Q: What does SevenNet-0 (machine-learned potential) give for rhombohedral MgCs4As2Cl12 in R-3m, #166 (remark: without LO-TO splitting)?
A: The highest Γ-point phonon frequency is 292 cm^-1.

Task: estimate the GGA-PBEsol result for monoclinic GeSi7C8 in Pm, #6 (remark: without LO-TO splitting).
Answer: highest Γ-point phonon frequency 894 cm^-1

Q: What does MACE-MPA-0 (machine-learned potential) give for rhombohedral BiCu2Cl in R3m, #160 (remark: without LO-TO splitting)?
A: The highest Γ-point phonon frequency is 230 cm^-1.

Task: estimate the r2SCAN meta-GGA result for PbZnSeTe in R3m (remark: without LO-TO splitting).
Answer: highest Γ-point phonon frequency 183 cm^-1

Q: What does GFN1-xTB (tight binding) give for tetragonal V2CN in P4/mmm, #123 (-0.8% equibiaxial strain in (110)) (remark: without LO-TO splitting)?
A: The highest Γ-point phonon frequency is 513 cm^-1.

Q: What does optB86b-vdW give for hcp Ru (+2.25% biaxial (0001) strain at constant perpendicular cell length) (remark: without LO-TO splitting)?
A: The highest Γ-point phonon frequency is 245 cm^-1.

Task: estimate the PBE+D3(BJ) result for tetragonal CdCl2 in P-4m2, #115 (remark: without LO-TO splitting).
Answer: highest Γ-point phonon frequency 235 cm^-1

Task: estimate the GGA-PBE result for tetragonal Ga3W in I4/mmm, #139 (remark: without LO-TO splitting).
Answer: highest Γ-point phonon frequency 199 cm^-1

Q: What does GGA-PBE give for a sheet of WSSe (+2% biaxial strain in its plane) (remark: without LO-TO splitting)?
A: The highest Γ-point phonon frequency is 400 cm^-1.

Task: estimate the CHGNet 0.3.0 (machine-learned potential) result for tetragonal MgC2 in I4/mmm, #139 (remark: without LO-TO splitting).
Answer: highest Γ-point phonon frequency 1800 cm^-1

Q: What does r2SCAN meta-GGA give for tetragonal ZrHfO4 in I-4m2, #119 (+4.5% shear, axes [110] and [001]) (remark: without LO-TO splitting)?
A: The highest Γ-point phonon frequency is 636 cm^-1.

Task: estimate the MACE-MPA-0 (machine-learned potential) result for orthorhombic NbTaP2 in Imm2, #44 (under uniaxial strain of -0.5% in the [100] direction) (remark: without LO-TO splitting).
Answer: highest Γ-point phonon frequency 310 cm^-1

Task: estimate the PET-OMat-S (machine-learned potential) result for orthorhombic AlInPAs in Pmm2, #25 (remark: without LO-TO splitting).
Answer: highest Γ-point phonon frequency 384 cm^-1

Task: estimate the r2SCAN meta-GGA result for cubic ZnMg3Se4 in Pm-3m, #221 (remark: without LO-TO splitting).
Answer: highest Γ-point phonon frequency 230 cm^-1

Task: estimate the PET-OMat-S (machine-learned potential) result for Hf2ZrC2N in P3m1 (remark: without LO-TO splitting).
Answer: highest Γ-point phonon frequency 630 cm^-1

Q: What does PET-OMAD-S+D3(BJ) (machine-learned potential) give for monoclinic Sb4Se3Te3 in P2/m, #10 (remark: without LO-TO splitting)?
A: The highest Γ-point phonon frequency is 183 cm^-1.

Q: What does GGA-PBE give for trigonal Al2AsSb in P3m1, #156 (under uniaxial strain of +4.5% in the [1-100] direction) (remark: without LO-TO splitting)?
A: The highest Γ-point phonon frequency is 339 cm^-1.

Task: estimate the GGA-PBEsol result for rhombohedral InZnScO4 in R3m, #160 (+1% equibiaxial strain in (0001)) (remark: without LO-TO splitting).
Answer: highest Γ-point phonon frequency 602 cm^-1

Q: What does MACE-MPA-0+D3(BJ) (machine-learned potential) give for ScGaO3 in Cm (on the lattice of InGaO3) (remark: without LO-TO splitting)?
A: The highest Γ-point phonon frequency is 675 cm^-1.

Q: What does DFT-LDA give for hexagonal ZnCdK2As2 in P-6m2, #187 (remark: without LO-TO splitting)?
A: The highest Γ-point phonon frequency is 246 cm^-1.

Q: What does PET-OMAD-S (machine-learned potential) give for orthorhombic HfSiO4 in Cmmm, #65 (remark: without LO-TO splitting)?
A: The highest Γ-point phonon frequency is 848 cm^-1.
As measured, HfSiO4 (I41/amd) has a highest zone-centre phonon of 1022 cm⁻¹ (powder, Raman spectroscopy).

Task: estimate the MACE-MPA-0 (machine-learned potential) result for cubic HgSe2 in Pa-3, #205 (remark: without LO-TO splitting).
Answer: highest Γ-point phonon frequency 237 cm^-1

Q: What does MACE-MPA-0 (machine-learned potential) give for BaPbSn2O6 in Imm2 (remark: without LO-TO splitting)?
A: The highest Γ-point phonon frequency is 642 cm^-1.

Task: estimate the GGA-PBE result for zinc-blende GaP in F-43m (remark: without LO-TO splitting).
Answer: highest Γ-point phonon frequency 345 cm^-1
As measured, it has a highest zone-centre phonon of 367 cm⁻¹ (zinc blende, Raman spectroscopy).